With DFT-LDA, we obtain for carbon diselenide (space group P4$_2$/mnm) (P42/mnm starting geometry) (remark: doubtful: it relaxed to a cell whose proportions differ from the given one's by over 8%) an atomic volume of 26.2 Å^3/atom. In the lab, ScBiO3 (C2) shows a volume of 13.73 Å³/atom (diffraction). Calculations on ScBiO3 (space group Cc) with PET-MAD-S 1.6 (machine-learned potential) yield an atomic volume of 13.7 Å^3/atom. Calculations on Sn$_3$Pb (space group I-42d) with rVV10 yield a heat of formation of 0.05 eV atom⁻¹. Calculations on KRuAlH$_6$ (space group P312) with DFT (PBEsol) yield a bulk elastic modulus of 47 GPa. With PET-OMat-S (machine-learned potential), we obtain for IrCo$_6$Ni$_5$ (space group Cmmm) (uniaxial [001] strain of +1.5%) an atomic volume of 11.3 Å^3/atom. With DFT-LDA, we obtain for Na$_2$LiAu$_3$C$_6$ (space group R32) a calculated band gap of 1.39 eV. With r2SCAN meta-GGA, we obtain for Ni$_5$AuAgIn$_5$ (space group Cm) (remark: doubtful: it includes the strain energy of another functional's geometry) a heat of formation of -0.12 eV atom⁻¹. Calculations on InTe (space group Fm-3m) with r2SCAN meta-GGA yield a near-Fermi-level density of states (DOS, window half-width ≈ 0.2 eV) of 0.480 states/eV per atom and a Fermi velocity averaged over the Fermi surface of 9.473 10⁵ m/s. With r2SCAN meta-GGA, we obtain for Ti3Co3GeSi2 (space group P-6) a lattice parameter along the a axis of 6.037 Å, a c-axis lattice parameter of 3.695 Å, a volumetric mass density of 6.396 g/cm3, a mean nearest-neighbour distance of 2.404 Å, a minimum first-shell distance around Si of 2.313 Å and a distance from Si to its farthest first-shell neighbor of 2.602 Å. Calculations on In2Al3N5 (space group C2/m) with evGW@r2SCAN yield a calculated band gap of 3.33 eV. With HSE06 hybrid DFT, we obtain for In$_3$GaAl$_6$As$_6$Sb$_4$ (space group C2) a lattice parameter along the a axis of 5.999 Å, a length of lattice vector b of 29.99 Å, a c-axis lattice parameter of 5.999 Å, a volumetric mass density of 4.654 g/cm3, a mean nearest-neighbour distance of 2.560 Å and a lattice angle β of the conventional cell of 90.00 degrees. Calculations on MgTaCo$_4$Ga$_2$ (space group P4/mmm) with MACE-MPA-0 (machine-learned potential) yield a G$_{VRH}$ of 77.83 GPa, an E$_{Hill}$ of 201.5 GPa, a C11 of 299.6 GPa, a C12 of 64.95 GPa, a C13 of 128.9 GPa and a C33 of 223.8 GPa. Calculations on FeCo$_3$ (space group Pm-3m) (cell parameters taken from TiCo$_3$) with r2SCAN meta-GGA yield a net magnetization of 2.06 μB per atom. Measurements on C6H8N2O2 (P21/c) at ambient pressure find a volume of 9.13 Å³/atom (100 K, diffraction). Calculations on C$_6$H$_8$N$_2$O$_2$ (space group P2$_1$/c) (at p = 1.5 GPa) with HSE06+D3(BJ) yield an atomic volume of 7.9 Å^3/atom. Calculations on Mn4HgO5 (space group I4/m) (spins ferromagnetic) with PBEsol+SOC yield a calculated band gap of 0.00 eV. Calculations on Mg$_2$Ni$_2$Ga$_3$ (space group C2/m) with PET-OMat-S (machine-learned potential) (remark: without LO-TO splitting) yield a top zone-centre optical mode of 278 cm⁻¹. Calculations on FeCo$_3$Ni$_4$ (space group Immm) (ε$_{biax}$ = +1.6% in the (100) plane) with r2SCAN meta-GGA yield a near-Fermi-level density of states (DOS, window half-width ≈ 0.2 eV) of 0.810 states/eV per atom, a spin polarization near E$_F$ of -66.20 %, a maximum local spin moment of 2.975 μ_B, a strain energy per atom of 3.403 meV atom⁻¹ and an average in-plane normal stress (+ tensile, − compressive) of 2.957 GPa. With r2SCAN+rVV10, we obtain for Pt$_2$NiRu$_3$ (space group R3m) (cell parameters taken from Pt$_2$NiAl$_3$) a near-Fermi-level density of states (DOS, window half-width ≈ 0.2 eV) of 1.120 states/eV per atom. With AM05, we obtain for ScNbMnFe (space group P42/mmc) an atomic volume of 14.1 Å^3/atom. Calculations on Zn$_3$SnHg$_2$S$_6$ (space group P1) (uniaxial [100] strain of -3.6%) with PET-OMAD-S (machine-learned potential) yield an atomic volume of 22.8 Å^3/atom. With HSE06 hybrid DFT, we obtain for MnCo$_2$Ni$_9$ (space group P4/mmm) (at p = 4 GPa) a net magnetization of 1.24 μB per atom. With DFT-LDA, we obtain for InYS$_2$ (space group Cmme) a near-Fermi-level density of states (DOS, window half-width ≈ 0.4 eV) of 0.203 states/eV per atom. Calculations on Pb$_2$Sn$_2$MgCdS$_6$ (space group C2) with DFT (PBEsol) (remark: doubtful: the gap is so narrow that the bands may be inverted) yield a m$_e$* of 0.23 mₑ. Calculations on ZrNb$_4$Co (space group P4/mmm) with HSE06 hybrid DFT yield a heat of formation of 0.24 eV atom⁻¹. Calculations on Mg$_2$SnTe$_4$ (space group I-42m) with GW (G₀W₀@r2SCAN) yield a calculated band gap of 2.23 eV. Experimentally, C8H12N4 (P-1) has a = 5.422, b = 6.157, c = 7.628 Å (183 K, X-ray diffraction, on the paper's own axes). Calculations on C8H12N4 (space group P-1) with HSE06+D3 yield a lattice parameter along the a axis of 5.310 Å, a length of lattice vector b of 6.091 Å, a c-axis lattice parameter of 7.530 Å, a volumetric mass density of 1.200 g/cm3 and a mean nearest-neighbour distance of 1.143 Å. With r2SCAN meta-GGA, we obtain for CoAgAl (space group P3m1) a net magnetization of 0.60 μB per atom. Calculations on MoFeIr$_2$ (space group P4/mmm) with DFT (PBEsol) yield a volumetric mass density of 16.72 g/cm3, a mean nearest-neighbour distance of 2.660 Å, a lattice parameter along the a axis of 3.763 Å, a c-axis lattice parameter of 3.762 Å and an average of the 12 shortest interatomic distances from the Mo site of 2.660 Å. Calculations on SmIr3B (space group Pm-3m) (+0.75% biaxial strain in the (001) plane) with TM yield a near-Fermi-level density of states (DOS, window half-width ≈ 0.2 eV) of 1.686 states/eV per atom, a spin polarization near E$_F$ of 68.70 % and a maximum local spin moment of 5.084 μ_B. Calculations on MnGa2BiO8 (space group Cmmm) with r2SCAN+rVV10 (remark: doubtful: it includes the strain energy of another functional's geometry) yield a heat of formation of -1.61 eV atom⁻¹. With DFT (PBEsol), we obtain for LiSeO$_2$F (space group P2$_1$/m) a m$_e$* of 2.94 mₑ. With PET-OMat-S (machine-learned potential), we obtain for In$_4$GaPSb$_4$ (space group R3m) (remark: without LO-TO splitting) a top zone-centre optical mode of 284 cm⁻¹.